[PET-MAD-S 1.6 (machine-learned potential)] SiGe in #160, +1.6% biaxial strain in the (0001) plane: atomic volume = 21.9 Å³/atom
[GW (G0W0 from PBEsol)] Pb2SnTiO6 in #25, +6.75% shear strain between [100] and [010]: calculated lowest direct band-gap energy E_dir = 3.204 eV
[PBE] CaPd2Ge2 in I4/mmm: atomic volume = 19.3 Å³/atom
[HSE06] Mg6SiO8 in #186: calculated lowest direct band-gap energy E_dir = 1.880 eV
[HSE03] Ta2Mo2O11 in #166: calculated lowest direct band-gap energy E_dir = 3.749 eV
[SCAN] CsCl-type rubidium fluoride: atomic volume = 19.0 Å³/atom; vs expt.: RbF (Fm-3m): volume = 22.43 Å³/atom (diffraction)
[PBE+D3(BJ)] HfZrSnTe6 in #156: DOS near E_F (about ±0.2 eV) = 0.348 states/eV per atom
[PBEsol] theta-Al2Cu in I4/mcm: out-of-plane (c-axis) ρλ product = 6.757 10⁻¹⁶ Ω m²